Computed values

r²SCAN+D3(BJ) predicts that a neutral Sc-on-Cu antisite (site 3 of 3) in MgSc6Cu5 in Cmmm (36-atom cell, from the pure elements) has a ΔEf of 1.72 eV.
r²SCAN gives a (11-20)-oriented SrCaZn2Si2 surface in #164 (6.3 Å thick layer) a mean nearest-neighbour (NN) spacing of 2.615 Å, a distance between the top and bottom atomic planes of the slab of 4.508 Å and a minimum distance between any two atoms of 2.344 Å.
HSE06 gives a Fe-for-Mn substitution (Fe_Mn) (8-fold site) in La3Mn2Sb3O14 in #166 (sublattice concentration 1/4) (remark: doubtful) a calculated maximum gap around the Fermi energy of 1.215 eV.
PBEsol predicts that a slab model of the (100) surface of MgY2S3 (thickness ≈ 8 Å, indexed as {110} in the underlying cubic cell, Sc substituted for the outermost Y) has an electronic DOS in a window of about ±0.2 eV centered on the Fermi energy of 0.587 states/eV per atom.
HSE06 predicts that a neutral Se-on-S antisite in Pb2SSe in P4/mmm (32-atom cell) has a calculated maximum gap around the Fermi energy of 0.742 eV and a calculated highest occupied to lowest unoccupied eigenvalue gap of 0.742 eV. In the lab, undoped PbS0.5Se0.5 (alloy, Fm-3m) shows a band gap of 0.33 eV (300 K).
HISS predicts that Hf4Mn2Fe5Co in C2/m has a calculated electronic band gap of 0.00 eV.
PBEsol predicts that a Mo-for-vanadium substitution (Mo_V) in B2 VRu in #221 (sublattice concentration 1/16) has an electronic DOS in a window of about ±0.4 eV centered on the Fermi energy of 1.329 states/eV per atom.
WC predicts that a neutral missing Cl atom (v_Cl) (site 2 of 2) in Cs2TaOCl5 in #107 (36-atom cell, μi = μi(pure element)) (remark: doubtful: it includes the strain energy of another functional's geometry) has a ΔEf of 2.89 eV.
r²SCAN+SOC predicts that a (100)-oriented Ta8Ag surface in #139 (9.6 Å thick layer) has an electronic DOS in a window of about ±0.2 eV centered on the Fermi energy of 1.011 states/eV per atom.
HSE06 predicts that Cu substituting for Ag (site 2 of 4) in AgAl in Fmm2 (1 in 12) has an electronic DOS in a window of about ±0.4 eV centered on the Fermi energy of 0.306 states/eV per atom.
PET-OMAD-S+D3(BJ) (machine-learned potential) gives a (010)-oriented Ga2AlB2P5 surface in #8 (3.5 Å thick layer) a specific surface energy of 1.13 J/m².
LDA+U predicts that a Ru-for-Sn substitution (Ru_Sn) in rutile SnO2 in #136 (sublattice concentration 1/8) has a total magnetic moment per cell of 2 μ_B and a largest single-site spin moment (m_max) of 1.321 μ_B.
OFR2 gives Mg5Zn in #47 an electronic DOS in a window of about ±0.4 eV centered on the Fermi energy of 0.389 states/eV per atom.
r²SCAN+D3(BJ)-ATM gives the (11-20) surface of TiNbCAs in P-3m1 (4.9 Å film) a calculated electronic band gap of 0.00 eV.
r²SCAN gives a Ga-for-Sn substitution (Ga_Sn) (site 2 of 2) in Pd15AgSn4 in #123 (sublattice concentration 1/8) an electronic DOS in a window of about ±0.4 eV centered on the Fermi energy of 0.646 states/eV per atom.
r²SCAN predicts that a neutral C-on-N antisite (C_N) in Sc4CN in #10 (24-atom cell, μi = μi(pure element)) has a ΔEf of 2.49 eV.
PBEsol gives a neutral Al-on-Ni antisite in Ti2PtNiCu2Al2 in P-4m2 (32-atom cell) an electronic DOS in a window of about ±0.4 eV centered on the Fermi energy of 0.445 states/eV per atom.
SG4 gives a (001)-oriented NaCdAs surface in #62 (8.0 Å thick layer) a calculated smallest valence-to-conduction band gap at the same k-point of 0.191 eV.
GAM predicts that Ge8Si5C3 in #8 has an electronic DOS in a window of about ±0.4 eV centered on the Fermi energy of 0.083 states/eV per atom.
PBEsol gives the (11-20) surface of Si3CGe2 in P3m1 (5.5 Å film) an electronic DOS in a window of about ±0.2 eV centered on the Fermi energy of 0.422 states/eV per atom.
PBEsol gives a (010)-oriented Ag2CuZn3 surface in #65 (6.3 Å thick layer) an electronic DOS in a window of about ±0.2 eV centered on the Fermi energy of 0.412 states/eV per atom.
r²SCAN+rVV10+SOC predicts that a (110)-oriented W2IrPt surface in #123 (9.6 Å thick layer) (remark: doubtful) has an electronic DOS in a window of about ±0.2 eV centered on the Fermi energy of 0.712 states/eV per atom.
r²SCAN+D3(BJ) predicts that InSiTe3 in P-31m has a unit cell dimension a of 7.083 Å and a c-axis length of 7.221 Å.
HSE06 predicts that a neutral F vacancy (2-fold site) in AgNi2GaF8 in Cmmm (24-atom cell) has a calculated highest occupied to lowest unoccupied eigenvalue gap of 1.031 eV, a total magnetic moment per cell of 7 μ_B and a largest single-site spin moment (m_max) of 1.811 μ_B.
HSE06 predicts that a slab model of the (100) surface of CaSn4Se6 (ca. 9 Å thick, in the ordered crystal's own setting, outermost Se sites occupied by Te) has a work function φ of 4.98 eV.
BEEF-vdW gives Y3Cu2Ga9 in #12 an electronic DOS in a window of about ±0.4 eV centered on the Fermi energy of 0.335 states/eV per atom.
LMBJ gives MgHgTeSe in Pm a harmonic average of the effective mass of holes over crystal directions of 0.552 m₀.
PBEsol gives a (100)-oriented IrPt3 surface in #129 (6.9 Å thick layer) a work function φ of 5.15 eV.
r²SCAN predicts that a (10-10)-oriented UOs2 surface in #194 (14.0 Å thick layer) has an electronic DOS in a window of about ±0.2 eV centered on the Fermi energy of 1.692 states/eV per atom.
r²SCAN predicts that a Pt-for-Al substitution (Pt_Al) in beta1-Cu3Al (sublattice concentration 1/8) (remark: doubtful) has a substitutional energy of 0.37 eV.
r²SCAN+D3(BJ) predicts that a neutral native Ga interstitial (Ga_i) in Ga8Te3SeS4 in #1 (32-atom supercell) has a calculated maximum gap around the Fermi energy of 1.114 eV and a calculated highest occupied to lowest unoccupied eigenvalue gap of 0.000 eV.
HISS gives the (010) surface of AgOF in C2/m (7.2 Å film) (remark: doubtful: the cells may be in different spin or electronic states, so their differences needn't come from the stated change) an E_vac − E_VBM of 6.69 eV.